Calculations on Ta$_2$CrOs in No. 225 with r2SCAN meta-GGA yield a calculated band-gap energy of 0.00 eV.

Calculations on Ag$_2$YScO$_4$ in No. 12 with GGA-PBE yield a calculated band-gap energy of 2.28 eV.

Calculations on AgHTeO$_3$ in No. 4 with r2SCANh yield a calculated band-gap energy of 3.47 eV.

Calculations on Na$_2$ThS$_3$ in No. 12 with DD-r2SCANH with spin-orbit coupling yield a calculated band-gap energy of 4.60 eV.

Calculations on Cs$_2$Hg$_3$Te$_4$ in No. 62 with HSE06 hybrid DFT yield a calculated band-gap energy of 1.40 eV.

Calculations on RbLuMg$_3$Se$_5$ in No. 156 with GW (G0W0@r2SCAN) yield a calculated band-gap energy of 4.00 eV.

Calculations on BaNi$_3$FeO$_8$ in No. 12 with r2SCAN+U yield a calculated band-gap energy of 0.98 eV.

Calculations on TiOsP in Pnma with GGA-PBE yield a calculated band-gap energy of 0.00 eV. Experimentally, TiOsP (C22 (Fe2P type), P-62m) has a band gap of 0 eV (a metal, no gap).

Calculations on Sr$_2$Sb in No. 139 with r2SCAN meta-GGA yield a calculated band-gap energy of 0.00 eV.

Calculations on K$_3$Bi$_2$Br$_9$ in No. 150 with r2SCAN+rVV10 yield a calculated band-gap energy of 3.09 eV.

With r2SCAN+rVV10, we obtain for germane (GeH$_4$) in No. 44 a calculated band-gap energy of 2.52 eV.

With HSE06 hybrid DFT, we obtain for orthorhombic silver chromate a calculated band-gap energy of 2.47 eV. Experimentally, it has a band gap of 1.8 eV.

With rev-vdW-DF2, we obtain for BiAuS2 in C2/m a calculated band-gap energy of 0.24 eV.

Calculations on Pb$_3$SiO$_5$ in No. 1 with HSE06 hybrid DFT yield a calculated band-gap energy of 3.27 eV.

Calculations on Li$_3$La$_3$W$_2$O$_{12}$ in No. 1 with HSE06 hybrid DFT yield a calculated band-gap energy of 4.68 eV.

Calculations on Rb$_3$NiO$_2$ in No. 152 with r2SCAN meta-GGA yield a calculated band-gap energy of 0.78 eV.

With HSE06 hybrid DFT, we obtain for Ga$_4$HfO$_8$ in No. 12 a calculated band-gap energy of 4.73 eV.

Calculations on NaAcS2 in I41/amd with HSEsol yield a calculated band-gap energy of 3.51 eV.

With r2SCAN meta-GGA, we obtain for LuHfAs$_2$ in No. 115 (without spin polarization) a calculated band-gap energy of 0.00 eV.

Calculations on Tl4(CO3)Cl2 in Amm2 with HSE06 hybrid DFT yield a calculated band-gap energy of 2.80 eV.

Calculations on Rb$_3$Bi$_2$F$_9$ in No. 164 with HSE06 hybrid DFT yield a calculated band-gap energy of 5.29 eV.

With r2SCANh, we obtain for pyrochlore lutetium titanate a calculated band-gap energy of 4.05 eV.

Calculations on Ca$_4$La$_3$Au$_3$ in No. 186 with r2SCAN meta-GGA yield a calculated band-gap energy of 0.00 eV.

With HSE06 hybrid DFT, we obtain for Na$_6$Si$_2$O$_6$(O$_2$) in No. 1 a calculated band-gap energy of 4.48 eV.

With r2SCAN+U, we obtain for nickel metavanadate (NiV$_2$O$_6$) in No. 15 a calculated band-gap energy of 2.89 eV.

Calculations on TiTaTe$_4$ in No. 10 with r2SCAN+rVV10 yield a calculated band-gap energy of 0.00 eV.

Calculations on Li$_4$SbS$_2$Br$_3$ in No. 11 with DD-r2SCANH with spin-orbit coupling yield a calculated band-gap energy of 3.00 eV.

Calculations on MgPdTe in No. 216 with r2SCAN+rVV10 yield a calculated band-gap energy of 0.00 eV.

Calculations on cesium dititanate (Cs$_2$Ti$_2$O$_5$) in No. 12 with HSEsol yield a calculated band-gap energy of 5.26 eV.

Calculations on tetragonal lanthanum fluoride selenide with DD-r2SCANH with spin-orbit coupling yield a calculated band-gap energy of 2.37 eV. Measurements on LaSeF (P4/nmm) find a band gap of 2.2 eV.

With HSE06 hybrid DFT, we obtain for K2RuTaO6 in Fm-3m a calculated band-gap energy of 1.02 eV.

With HSE06 hybrid DFT, we obtain for Lu$_4$In$_2$O$_9$ in No. 25 a calculated band-gap energy of 2.65 eV.